Computed values

Compound	Space group	Functional	Result	expt.
Ge1 K2 Te5 Y2	R3m	r2SCAN+rVV10	mean atomic volume 33 Å3/atom	-
Na1 Sb1 Te2	P63mc	DD-r2SCANH with spin-orbit coupling	calculated band gap 1.0 eV	Na1 Sb1 Te2 (alloy, Fm-3m): band gap = 0.47 eV